CsAuO (I4/mmm): calculated and measured properties

Volume. Calculations give 27.45 Å³/atom with optB88-vdW, 26.03 Å³/atom with r2SCAN+rVV10, 28.49 Å³/atom with SevenNet-l3i5 (machine-learned potential), 29.12 Å³/atom with BEEF-vdW, 27.01 Å³/atom with r²SCAN, 28.34 Å³/atom with GGA-PBE, 25.92 Å³/atom with PET-OMAD-S (machine-learned potential), 27.62 Å³/atom with HSE, 28.2 Å³/atom with CAM-B3LYP, 25.56 Å³/atom with HSE06+D3, 26.51 Å³/atom with r2SCAN+D3(BJ)-ATM, 26.07 Å³/atom with GGA-PBEsol, 26.79 Å³/atom with PBE+D3(BJ) and 26.6 Å³/atom with r2SCAN+D4. Measurements give 26.54 Å³/atom (diffraction).

Lattice constant a. Calculations give 10.09 Å with GGA-PBEsol, 10.31 Å with HSE and 10.22 Å with r²SCAN. In the lab it is 10.16 Å (diffraction).

Lattice constant c. Calculations give 6.21 Å with r²SCAN, 6.148 Å with GGA-PBEsol and 6.237 Å with HSE. Experiment gives 6.17 Å (diffraction).